Simulation summary

- SnSiO4 (space group Cmmm): DFT-PBEsol crystal density 5.871 g cm⁻³, mean nearest-neighbor separation 1.838 Å, lattice parameter a 6.273 Å, lattice parameter b 6.435 Å, c 2.954 Å, ⟨dNN⟩ (Si site, 6-fold coordination) 1.830 Å
- NbTiMo2 (space group Cmmm): DFT-PBEsol crystal density 8.714 g cm⁻³, mean nearest-neighbor separation 2.688 Å, lattice parameter a 3.178 Å, lattice parameter b 4.553 Å, c 8.762 Å, ⟨dNN⟩ (Ti site, 8-fold coordination) 2.723 Å
- InOF (space group R-3m): DFT-PBEsol crystal density 6.992 g cm⁻³, mean nearest-neighbor separation 2.215 Å, lattice parameter a 3.654 Å, c 18.46 Å, ⟨dNN⟩ (In site, 8-fold coordination) 2.272 Å [experiment: InOF (Fddd): density 6.6 g/cm³]
- LiRuIn2 (space group Fm-3m): DFT-PBEsol crystal density 8.447 g cm⁻³, mean nearest-neighbor separation 2.783 Å, lattice parameter a 6.427 Å, ⟨dNN⟩ (In site, 8-fold coordination) 2.783 Å [experiment: a = 6.439 Å (diffraction)]
- rock-salt SrO (space group Fm-3m), -1% biaxial strain in the (001) plane: DFT-PBEsol crystal density 5.194 g cm⁻³, mean nearest-neighbor separation 2.536 Å, smallest first-neighbour distance of strontium 2.536 Å, longest Sr bond length in the first coordination shell 2.575 Å, strain perpendicular to the (001) plane 0.546 % [experiment: unstrained SrO (Fm-3m): density 5.02 g/cm³]
- SrB6 (space group Pm-3m): DFT-PBEsol crystal density 3.485 g cm⁻³, mean nearest-neighbor separation 1.887 Å, lattice parameter a 4.173 Å, ⟨dNN⟩ (Sr site, 24-fold coordination) 3.069 Å [experiment: density 3.39 g/cm³ (288 K), a = 4.193 Å]
- SrMgSi (space group P-6m2): DFT-PBEsol crystal density 2.877 g cm⁻³, mean nearest-neighbor separation 2.902 Å, lattice parameter a 4.540 Å, c 4.526 Å, ⟨dNN⟩ (Mg site, 3-fold coordination) 2.621 Å
- In (space group Cmce): DFT-PBEsol crystal density 6.739 g cm⁻³, mean nearest-neighbor separation 2.839 Å, lattice parameter a 5.164 Å, lattice parameter b 8.693 Å, c 5.042 Å, ⟨dNN⟩ (In site, 7-fold coordination) 3.050 Å [experiment: In (tetragonal, I4/mmm): density 7.286 g/cm³]
- AuBr (space group Cmcm): DFT-PBEsol crystal density 10.51 g cm⁻³, mean nearest-neighbor separation 2.790 Å, lattice parameter a 4.055 Å, lattice parameter b 11.72 Å, c 3.684 Å, ⟨dNN⟩ (Au site, 9-fold coordination) 2.963 Å [experiment: AuBr (tetragonal): density 8.2 g/cm³ (298 K)]
- SrMg2As2 (space group P-3m1): DFT-PBEsol crystal density 3.860 g cm⁻³, mean nearest-neighbor separation 2.770 Å, lattice parameter a 4.400 Å, c 7.341 Å, ⟨dNN⟩ (As site, 4-fold coordination) 2.681 Å
- fluorite CdF2 (space group Fm-3m), uniaxially strained by -1% along [001]: DFT-PBEsol crystal density 6.456 g cm⁻³, mean nearest-neighbor separation 2.325 Å, smallest first-neighbour distance of fluorine 2.325 Å, longest F bond length in the first coordination shell 2.325 Å, ⟨ε⊥⟩ 0.285 % [experiment: unstrained CdF2 (Fm-3m): density 6.33 g/cm³ (298 K)]
- RuIr3 (space group Pm-3m): DFT-PBEsol crystal density 20.27 g cm⁻³, mean nearest-neighbor separation 2.698 Å, lattice parameter a 3.815 Å, average distance between Ir and its 12 nearest neighbours 2.698 Å, average distance between Ru and its 12 nearest neighbours 2.698 Å
- NbAl (space group I4_1/amd): DFT-PBEsol crystal density 6.030 g cm⁻³, mean nearest-neighbor separation 2.765 Å, lattice parameter a 3.910 Å, c 8.637 Å, ⟨dNN⟩ (Nb site, 12-fold coordination) 2.864 Å
- LiAgGe (space group P6_3/mmc): DFT-PBEsol crystal density 6.345 g cm⁻³, mean nearest-neighbor separation 2.666 Å, lattice parameter a 4.455 Å, c 5.708 Å, ⟨dNN⟩ (Ag site, 7-fold coordination) 2.758 Å
- K2BrCl (space group P4/mmm): DFT-PBEsol crystal density 2.436 g cm⁻³, mean nearest-neighbor separation 3.207 Å, average distance between Cl and its 6 nearest neighbours 3.207 Å, average distance between Br and its 6 nearest neighbours 3.207 Å
- AuInBi (space group P4/nmm): DFT-r2SCAN crystal density 10.89 g cm⁻³, mean nearest-neighbor separation 2.920 Å, lattice parameter a 4.817 Å, c 6.847 Å, ⟨dNN⟩ (Bi site, 4-fold coordination) 3.079 Å
- Ta2VN3 (space group P-62m): DFT-PBEsol crystal density 11.81 g cm⁻³, mean nearest-neighbor separation 1.992 Å, lattice parameter a 5.081 Å, c 2.861 Å, ⟨dNN⟩ (V site, 3-fold coordination) 1.917 Å
- LaFe2P2 (space group I4/mmm): DFT-PBEsol crystal density 6.792 g cm⁻³, mean nearest-neighbor separation 2.367 Å, lattice parameter a 3.785 Å, c 10.67 Å, ⟨dNN⟩ (Fe site, 4-fold coordination) 2.181 Å [experiment: a = 3.838, c = 11.006 Å (295 K)]
- MgAgAs-type LuPtSb: DFT-PBEsol crystal density 12.15 g cm⁻³, mean nearest-neighbor separation 2.795 Å, lattice parameter a 6.454 Å, ⟨dNN⟩ (Lu site, 4-fold coordination) 2.795 Å [experiment: a = 6.468 Å (powder XRD)]
- CaAl2Se4 (space group I-4): DFT-PBEsol crystal density 3.844 g cm⁻³, mean nearest-neighbor separation 2.471 Å, lattice parameter a 6.588 Å, c 8.160 Å, ⟨dNN⟩ (Ca site, 4-fold coordination) 2.956 Å
- Y2MgB6 (space group R-3m): DFT-PBEsol crystal density 4.422 g cm⁻³, mean nearest-neighbor separation 2.075 Å, lattice parameter a 5.532 Å, c 11.35 Å, average distance between Y and its 12 nearest neighbours 2.646 Å, average distance between Mg and its 12 nearest neighbours 2.633 Å
- ZnSiO3 (space group R-3c): DFT-PBEsol crystal density 4.431 g cm⁻³, mean nearest-neighbor separation 1.696 Å, lattice parameter a 5.028 Å, c 14.53 Å, ⟨dNN⟩ (Si site, 3-fold coordination) 1.595 Å [experiment: ZnSiO3 (ilmenite, R-3): density 5.253 g/cm³ (X-ray density, powder X-ray diffraction)]
- TaTi3C4 (space group Pm-3m): DFT-PBEsol crystal density 7.577 g cm⁻³, mean nearest-neighbor separation 2.169 Å, lattice parameter a 4.338 Å, average distance between Ta and its 6 nearest neighbours 2.169 Å, average distance between Ti and its 6 nearest neighbours 2.169 Å
- VMo3N4 (space group P-6m2): DFT-PBEsol crystal density 8.610 g cm⁻³, mean nearest-neighbor separation 2.121 Å, lattice parameter a 2.814 Å, c 11.11 Å, ⟨dNN⟩ (Mo site, 6-fold coordination) 2.158 Å